First-principles data

Crystal, Space group, Case, Method, Remark, Result, experimental value
B1 CsI, -, "(001)-oriented surface, 7.6 Å film", DFT-PBE, -, theoretical bandgap 4.00 eV, "bulk CsI (phase not stated): band gap = 6.2 eV (Tl-activated, approximate)"
Si2CGe, Pmn2_1, "(100)-oriented surface, 3.4 Å film", WC, -, electron affinity 4.05 eV, -
MnSe, R-3m, "Sb-for-Mn substitution, 1 in 14", DFT-PBE, -, net spin magnetisation per cell 4.053 μ_B; highest spin moment of any atom 4.064 μ_B, -
Sr2HfNbO6, P2_1/c, -, SevenNet-0 (machine-learned potential), -, v_t (polycrystal) 2.955 km s⁻¹; Debye temperature derived from elastic moduli 412.1 K, -
Zr, -, "(10-10) film, about 11 Å thick, with Ta for the outermost Zr", DFT-PBE, -, E_vac − E_F 4.05 eV, -
AuCuSb, Pmm2, "(010)-oriented surface, 10.5 Å film", DFT-PBEsol, -, average distance from each atom to its closest neighbor 2.642 Å; z_max − z_min of the slab's atomic positions 8.443 Å; minimum distance between any two atoms 2.576 Å, -
HfC, -, "(001) film, about 12 Å thick, with Nb for the outermost Hf", DFT-PBE, -, N(E) within ~0.2 eV of E_F 0.175 states/eV per atom, -
LaCo2Ni2Zn, Ama2, -, DFT-PBE, -, N(E) within ~0.4 eV of E_F 1.034 states/eV per atom; spin polarization near the Fermi level -48.64 %; highest spin moment of any atom 1.158 μ_B, -
Ba2HfZrSO5, Imma, -, DFT (LDA), doubtful, harmonic mean of the directional hole effective masses 0.920 mₑ, -
B1 NaH, -, "(001)-oriented surface, 7.2 Å film", DFT-PBE, doubtful: it includes the strain energy of another functional's geometry, E_surf 0.19 J/m2, -
B20 FeSi, -, "Co-for-Fe substitution, 25% Co", DFT-PBEsol, "doubtful: the moment doesn't fit the electron count, so bands are partly filled on this k-mesh", theoretical HOMO-LUMO energy gap ΔE_HL 0.000 eV, -
Al2PAs, R3m, "Mg-for-Al substitution (next to 3 As and 1 P), under +0.5% of biaxial strain in the (0001) plane ({111} on the underlying cubic axes), 1 in 14", DFT-PBEsol, -, theoretical largest spacing between adjacent energy levels near the Fermi level 1.221 eV; theoretical HOMO-LUMO energy gap ΔE_HL 0.000 eV, -
ScInAl2N4, P3m1, -, DFT-PBE, -, theoretical largest spacing between adjacent energy levels near the Fermi level 1.611 eV; theoretical HOMO-LUMO energy gap ΔE_HL 1.611 eV, -
Ge2BiSbTe5, Cm, -, DFT (LDA), doubtful: it includes the strain energy of another functional's geometry, formation energy per atom -0.06 eV per atom, -
Mg2BVO6, R3, -, DFT-PBEsol, -, theoretical largest spacing between adjacent energy levels near the Fermi level 2.961 eV; theoretical HOMO-LUMO energy gap ΔE_HL 2.961 eV, -
AuCuAl4, I422, "(100)-oriented surface, 12.3 Å film", PBE+D3, -, E_vac − E_F 4.29 eV, -
Ba2TiSnO6, Fm-3m, "neutral O vacancy, 30-atom cell, from the pure elements", MACE-MPA-0 (machine-learned potential), -, defect formation energy 3.80 eV, -
Ge3N4, I-43d, "neutral Ge vacancy, 28-atom cell", DFT-PBEsol, doubtful, highest spin moment of any atom 0.253 μ_B, -
Hf2Ti2CN3, R-3m, "(11-20)-oriented surface, 6.3 Å film", PET-MAD-S 1.6 (machine-learned potential), -, E_surf 3.16 J/m2, -
Pd, Fm-3m, "(111)-oriented surface, 9.0 Å film", DFT-PBE, -, E_vac − E_F 5.23 eV, work function = 5.55 eV ((111) face)
Zr4Co4BiSb3, P-43m, -, PET-OMat-S (machine-learned potential), -, mean atomic volume 19.2 Å³/atom, -
RbC2N3, Pbcm, "(100) surface, 8.6 Å film", HSE06@PBE, -, valence band maximum below the vacuum level 7.02 eV, -
GeSb2Se2Te2, -, "neutral Sb antisite on the Ge site in a sheet, 28-atom cell", DFT-r2SCAN, doubtful, E_vac − E_F 3.95 eV, -
Cd2SSe, R-3m, "neutral missing S atom, 28-atom cell", DFT-PBE, -, mean outward relaxation of the nearest neighbours around the defect 0.233 Å; maximum atomic displacement in the host lattice 0.248 Å, -
CaZn5O6, P3m1, "neutral missing Zn atom (site 3 of 5), 36-atom cell, from the pure elements", PBEsol+D3(BJ), doubtful: it includes the strain energy of another functional's geometry, defect formation energy 6.37 eV, -
CdHgTe2, P3m1, "(11-20)-oriented surface, 4.6 Å film", DFT-PBEsol, -, electron affinity 3.42 eV, -
Ge3Si, P3m1, "Ga-for-Si substitution (site 1 of 2), 1 in 8", DFT-PBE, -, theoretical HOMO-LUMO energy gap ΔE_HL 0.000 eV, -
Ga2AlP2Sb, P3m1, "(11-20)-oriented surface, 4.0 Å film", PBE+D3, -, valence band maximum below the vacuum level 5.25 eV, -
β-Si3N4, -, "(0001)-oriented surface, 7.3 Å film", rev-vdW-DF2, -, electron affinity 4.11 eV, Si3N4 (amorphous): electron affinity = 2 eV
InGaN2, Cm, "C-for-N substitution (site 6 of 6), 1 in 18", RPBE, -, net spin magnetisation per cell 1 μ_B; highest spin moment of any atom 0.400 μ_B, -
Y2Pt2BiSb, R3m, "Pb substituting for Sb, 1 in 4", AM05, doubtful: it includes the strain energy of another functional's geometry, substitution energy E_sub 1.03 eV, -
Al2NP, Cm, "Si-for-P substitution, under -2.25% of biaxial strain in the (10-10) plane (on the ordered crystal's own axes), 25% Si", DFT-PBE, -, theoretical HOMO-LUMO energy gap ΔE_HL 0.000 eV, -